Calculated properties

When Be₂PN₃ in Cmc2₁, No. 36 (P = 2.5 GPa) is calculated with TASK, the calculated smallest direct gap is 6.369 eV.

In the lab, unstrained Ag2ZnSiS4 (monoclinic, Pc) shows a band gap of 3.28 eV (direct). We ran B1WC on Ag₂ZnSiS₄ in Pmn2₁, No. 31 ((001)-plane biaxial strain: -2%) and found that its calculated smallest direct gap is 2.480 eV.

When CdZnSnSe₄ (cadmium zinc tin selenide) in I4̄, No. 82 is calculated with HSEsol, the calculated smallest direct gap is 1.680 eV.

We ran evGW0@r2SCAN on ordered Ge₀.₇₅Si₀.₂₅ in P3m1, No. 156 ((0001)-plane biaxial strain: -2%) and found that its calculated smallest direct gap is 1.230 eV.

We ran HSE06 on TlGaAl3As5 in Imm2 and found that its calculated smallest direct gap is 1.307 eV.

We ran PBEsol+D3 on BeZn₂Te₃ (beryllium zinc telluride) in Cmc2₁, No. 36 and found that its calculated smallest direct gap is 1.837 eV.

We ran r2SCAN+rVV10 on SnMgSe₂ (tin magnesium selenide) in P6₃mc, No. 186 (+1.6% uniaxial deformation along [11̄00], cell otherwise fixed) and found that its calculated smallest direct gap is 1.776 eV.

When dizinc stannate in Imma, No. 74 is calculated with r2SCANh, the calculated smallest direct gap is 1.513 eV.

When Mg2Cd4SeTe5 in P3m1 is calculated with HSE06, the calculated smallest direct gap is 1.478 eV.

We ran HSE06 on CoSb2-type iridium dinitride (under uniaxial strain of +1.5% in the [100] direction) and found that its calculated smallest direct gap is 1.825 eV, its energy relative to the unstrained cell is 4.920 meV/atom and its uniaxial stress, positive in tension is 11.59 GPa.

When In3AlSb3As in Cm (-1.5% uniaxial strain along [100], other dimensions held) is calculated with B3PW91, the calculated smallest direct gap is 0.960 eV.

When MgTiIrAl intermetallic in F4̄3m, No. 216 is calculated with HSE06, the calculated smallest direct gap is 1.852 eV.

When unstrained BeO (P63mc) is measured, the band gap is 10.5 eV (300 K, average over anisotropy). We ran HSE06 on wurtzite beryllium monoxide (+2% uniaxial deformation along [112̄0], cell otherwise fixed) and found that its calculated smallest direct gap is 9.269 eV.

When B₂GaAl₂N₅ in I4̄m2, No. 119 is calculated with HISS, the calculated smallest direct gap is 5.160 eV.

We ran PBEsol on CdAlSbSe in R3m (-1.2% biaxial strain in the (0001) plane) and found that its calculated smallest direct gap is 0.361 eV.

Measurements on unstrained CaAl2S4 (Fddd) find a band gap of 4.63 eV (single crystal, 300 K, optical energy gap). When calcium thioaluminate in R3̄m, No. 166 (+4.5% [11̄00]/[0001] shear strain) is calculated with r²SCAN, the calculated smallest direct gap is 2.271 eV.

We ran HSE06 on ordered Sn₀.₂₅Ge₀.₅Si₀.₂₅O₂ in P2/m, No. 10 and found that its calculated smallest direct gap is 3.900 eV.

When ordered AuBr₀.₅I₀.₅ in P4̄2₁m, No. 113 is calculated with LDA, the calculated smallest direct gap is 1.213 eV.

Measurements on Zr3N4 (cubic (c-Zr3N4), I-43d) find a band gap of 1.6 eV. When trizirconium tetranitride in R3̄m, No. 166 is calculated with evGW0@r2SCAN, the calculated smallest direct gap is 1.680 eV.

Measurements on unstrained CdSiAs2 (chalcopyrite, I-42d) find a band gap of 1.55 eV (at Γ). We ran B3LYP+SOC on chalcopyrite cadmium silicon diarsenide in I4̄2d, No. 122 (+1.5% [110]/[001] shear strain) and found that its calculated smallest direct gap is 1.233 eV, its energy relative to the unstrained cell is 0.833 meV/atom and its shear stress is 0.713 GPa.

We ran PBEsol on NaScOsH₆ (sodium scandium osmium hydride) in F4̄3m, No. 216 and found that its calculated smallest direct gap is 2.796 eV.

We ran HSE12s+SOC on SrCu₂Te₂ (strontium copper telluride) in I4/mmm, No. 139 and found that its calculated smallest direct gap is 1.306 eV and its hole mass (harmonic mean over directions) is 0.244 m_e.

We ran DD-r2SCANH on RbCsAuBi in Ama2 and found that its calculated smallest direct gap is 1.703 eV.

We ran DSH on trilithium niobate in I4/mmm, No. 139 (P = 3 GPa) and found that its calculated smallest direct gap is 3.594 eV.